formula	space group	system	experiment	functional	remark	calculated band gap [eV]
Mg2SnTiO6	#123	under 3 GPa	-	DFT-PBEsol	-	1.4
MoCrNi2	#123	biaxial ε∥ = -1.2%, (001) plane	-	DFT-PBE	doubtful	0.0
Ti5SiC6	#157	-	-	revTPSS	-	0.0
Sn2CGe	Pm	at 12 GPa	-	DFT-r2SCAN	-	0.0
ordered HfS1.75Se0.25	#156	-	-	DFT-PBEsol	-	0.4
BaBiO3	#14	in the unit cell of SrBiO3	-	DFT-r2SCAN	-	0.3
sederholmite (NiSe)	-	biaxial ε∥ = +2%, (11-20) plane	-	LAK	-	0.0
LuZrPtAu3	#8	under 8 GPa	-	DFT-PBE	-	0.0
ordered NbAs0.25P0.75	#25	under biaxial strain of +2% in the (001) plane, other dimensions fixed	-	DFT-PBEsol	-	0.0
In2AlAs3	#156	[1-100] axis strained uniaxially by -2%	-	r²SCAN+rVV10	-	0.6
ordered Hf0.5Zr0.5SiO4	#119	[100] axis strained uniaxially by +2.4%	-	HSE06@PBE	-	6.8
ordered Cs0.5Rb0.5	#123	under biaxial strain of +3% in the (100) plane, other dimensions fixed	-	DFT-PBE	-	0.0
PdPtCo2O4	#12	biaxial ε∥ = +1.5%, (100) plane	-	DFT-PBEsol	-	0.0
ordered Ga1.5Al0.5O3	#146	biaxial ε∥ = +1.5%, (0001) plane	Ga1.5Al0.5O3 (alloy, monoclinic beta, C2/m): band gap 5.15 eV (film, XPS energy loss onset)	HSE06@PBE	-	4.4
TiHf2O6	#21	-	-	DFT-PBEsol	-	4.3
LiFeS2O8	#12	under 6 GPa	-	DFT-PBEsol	doubtful	0.5